CaTa4O11 [P6322]
functional: DFT-PBEsol
remark: of the electrons alone, at long wavelengths
refractive index: 2.28
birefringence: 0.0738

LiMgO₄V [Cmcm, No. 63]
functional: PBE0
static dielectric constant: 9
measured: static permittivity 9.1 (microwave dielectric measurement)

skutterudite LaP₁₂Ru₄
functional: revPBE
bulk modulus: 157 GPa
measured: bulk modulus 172 GPa (powder, high-pressure synchrotron XRD)

half-Heusler CoHfSb
functional: DFT (LDA)
bulk modulus: 166 GPa